Simulation summary

Formula; Space group; System; Functional; Remark; Theoretical band gap Eg [eV]; experiment
Ag2BrI; C2/m; -; DFT (PBE); -; 0.8; -
AgNO2 (silver nitrite); Imm2, #44; free-standing 2D crystal, 1 layer; PBE+D3(BJ); -; 1.3; -
ordered Hf0.5Ti0.5H; Pm, #6; -; vdW-DF-cx; -; 0.0; -
CsCl-type MgRh; Pm-3m; (110) surface, 13.1 Å film; PW91; -; 0.0; -
Pt3Sc2Si2; Pbam, #55; -; DFT (PBEsol); -; 0.0; -
ferroelectric lithium tantalate; R3c, #161; -; HSE06@PBE; -; 5.7; band gap = 4.7 eV
ZrTi2N3; Immm; (001) surface, 18.4 Å film; r2SCAN meta-GGA; -; 0.0; -
stibnite Sb2S3; Pnma; sheet, 1 layer; PBE+D3(BJ); -; 1.2; bulk Sb2S3 (orthorhombic stibnite, Pnma): band gap = 1.7 eV (single crystal, optical absorption)
ordered GaP0.5As0.5; P3m1, #156; (11-20) facet, 5.9 Å film; PBEsol+D3(BJ); -; 0.9; bulk GaP0.5As0.5 (alloy, F-43m): band gap = 2.0 eV (300 K)
body-centered tetragonal zinc oxide; -; (100) facet, 8.3 Å film; HSE06@PBE; doubtful: differences from other cells or methods may come from unequal k-meshes, smearings or other settings; 2.9; bulk ZnO (phase not stated): band gap = 3.4 eV (bulk, experimental value)
GaAl4PAs4; R3m; -; DFT (PBE); -; 1.2; -
InSbSe3; -; free-standing 2D crystal; DFT (PBEsol); -; 0.7; -
Ge2MoRu; P2_1, #4; (100) facet, 4.9 Å film; DFT (PBEsol); -; 0.0; -
CuNiSi; F-43m, #216; -; r2SCAN meta-GGA; -; 0.0; -
B2 ruthenium aluminide; -; (110) facet, 6.3 Å film; DFT (PBEsol); -; 0.0; bulk RuAl (Pm-3m): band gap = 0 eV (metallic, no gap)
1T-tin diselenide; P-3m1, #164; free-standing 2D crystal, 1 layer; HSE06@PBE; -; 1.4; bulk SnSe2 (P-3m1): band gap = 1.0 eV